Within MACE-MPA-0 (machine-learned potential), Bi₂TaNbO₈ (P2, No. 3) is found to have a volume of 13.9 Å³/atom. TiSnS₄ (P3m1, No. 156) (-2% biaxial strain in the (0001) plane) was studied in rVV10, where its volume equals 21.3 Å³/atom. Within PBEsol, LaTi₂Ni (P4/mmm, No. 123) is found to have a volume of 18.1 Å³/atom. ZrMoN (P4/nmm) (-0.5% uniaxial strain along [110]) was studied in r2SCAN, where its volume equals 13.4 Å³/atom. Within Stillinger-Weber (force field), 15R-ZnS is found to have a volume of 19.7 Å³/atom. Experiment gives it a volume of 19.85 Å³/atom (15-layer polytype, diffraction). Within HSE06, anatase-type ZrO₂ (at 12 GPa) is found to have a volume of 13.5 Å³/atom. Experiment gives ZrO2 (P21/c) at ambient pressure a volume of 11.72 Å³/atom (diffraction). SnGe (Pmma, No. 51) (at 2 GPa) was studied in GFN1-xTB (tight binding), where its volume equals 27.5 Å³/atom. Within PET-OMat-S (machine-learned potential), CaYIr₄ (F4̄3m, No. 216) (+2% biaxial strain in the (001) plane) is found to have a volume of 18.5 Å³/atom. RhAl₅ (P4/mmm, No. 123) was studied in r²SCAN+rVV10, where its volume equals 15.1 Å³/atom. In3Ga5Se5S3 (P3m1) (+0.75% biaxial strain in the (0001) plane) was studied in rVV10, where its volume equals 26.4 Å³/atom. HgSe (R3m, No. 160) was studied in PBEsol, where its volume equals 28.9 Å³/atom. Measurements on HgSe (F-43m) find a volume of 27.98 Å³/atom (diffraction). Within PBEsol, Sc₄Se₅S (Pm, No. 6) is found to have a volume of 23.3 Å³/atom. Within LDA, WTe2 (R3m) (+3% biaxial strain in the (0001) plane) is found to have a volume of 25.0 Å³/atom. Within PBEsol, CaZn₃SeTe₃ (R3m, No. 160) (+1.6% biaxial strain in the (0001) plane) is found to have a volume of 30.1 Å³/atom. La3Zn2 (I4/mmm) was studied in HISS, where its volume equals 29.9 Å³/atom. Within PBEsol, TiW (Cmmm, No. 65) is found to have a volume of 15.6 Å³/atom.